First-principles data

GGA-PBEsol run on ordered Mg0.25Zn0.75S in P3m1, +0.75% isotropic strain within the (0001) plane finished: volume = 20.2 Å³ per atom
GGA-PBE run on Ruddlesden–Popper Nb2SrLi2O7 in I4/mmm, uniaxially strained by +1% along [001] finished: volume = 12.2 Å³ per atom [expt.: unstrained Nb2SrLi2O7 (I4/mmm): volume 11.76 Å³/atom (diffraction)]
LAK run on ordered InSb0.5As0.5 in P-4m2 finished: volume = 33.7 Å³ per atom
GGA-PBEsol run on ordered InP0.6As0.4 in R3m finished: volume = 26.5 Å³ per atom